Calculated properties

compound; space group; system; theory; volume per atom [A^3/atom]; measured
Rb2ScInIBr5; P1; -; r2SCAN; 38; -
Pb6CdSTe6; #160; (0001) plane strained biaxially by -1.5%; PBEsol; 31; -
SiS2; #72; -; HSE06; 25; SiS2 (I-42d): volume = 21.34 Å³/atom (diffraction)
HfTa2VC3; #160; -; r2SCAN; 12; -